Formula  Space group  System  Functional  Result  lab value
NbWAlCu  No. 25  -  PET-OMat-S (machine-learned potential)  formation enthalpy 0.1 eV/atom  -
AgTl4AlSe8  No. 111  -  CAM-B3LYP  cell volume per atom 30 A^3/atom  -
HgZn2SeTe2  No. 44  [010] axis strained uniaxially by -0.5%  DFT-HSE06  computed band gap 1.1 eV  -
Pt2Si  No. 139  [001] axis strained uniaxially by -1%  r2SCAN+SOC  cell volume per atom 15 A^3/atom  unstrained Pt2Si (I4/mmm): volume = 15.49 Å³/atom (diffraction)
SrLa  No. 129  using the CaLa cell parameters  DFT-PBEsol  basal-plane resistivity due to electron-phonon scattering at 300 K 61.93 μΩ cm; phonon-limited resistivity along the c axis at 300 K 285.8 μΩ cm; electron-phonon coupling constant λ 0.679; electron MFP at 300 K 2.330 nm  -
rock-salt BaTe  -  -  DFT-r2SCAN  hole effective mass mh* harmonically averaged over directions 0.428 mₑ  -
Zr2CN4  No. 164  -  DFT-PBEsol  single-crystal elastic constant C13 115.6 GPa; single-crystal elastic constant C33 319.5 GPa; single-crystal elastic constant C44 14.95 GPa; ν (Hill average) 0.408; longitudinal sound velocity vl (polycrystalline) 6.673 km s⁻¹; transverse sound velocity vt of the polycrystalline aggregate 2.627 km s⁻¹  -
YPt3P  P4mm  -  DFT-HSE06  cell volume per atom 17 A^3/atom  -
CuGe2As3  Imm2  -  DFT-HSE06  electronic DOS in a window of about ±0.2 eV centered on the Fermi energy 0.052 states/eV per atom  -
MoSi2-type Ti2Pd  -  [100] axis strained uniaxially by -2.25%  DFT-HSE06  electronic DOS in a window of about ±0.2 eV centered on the Fermi energy 0.499 states/eV per atom; average Fermi velocity 5.409 10⁵ m/s; elastic strain energy 4.996 meV atom⁻¹; uniaxial stress (tension positive) -3.731 GPa  -
Ti4AlGeN2  No. 187  -  DFT (LDA)  electronic DOS in a window of about ±0.2 eV centered on the Fermi energy 0.438 states/eV per atom  -
Pt2AgCu5  No. 139  -  vdW-DF-cx  computed band gap 0.0 eV  -
RuNi3  I4/mmm  -  DFT-HSE06  formation enthalpy 0.3 eV/atom  -
In5P4Sb  Cm  +3% uniaxial strain along [100], other dimensions held  DFT-r2SCAN  lowest zone-center optical phonon frequency (negative if imaginary) 45.62 1/cm  -
ordered In0.5Al0.5P0.5Sb0.5  No. 25  (001) in-plane biaxial strain of -2%  PBEsol+D3(BJ)  computed band gap 0.3 eV  -
Ga3Al3As4Sb2  No. 8  -  DFT-HSE06  computed band gap 0.7 eV  -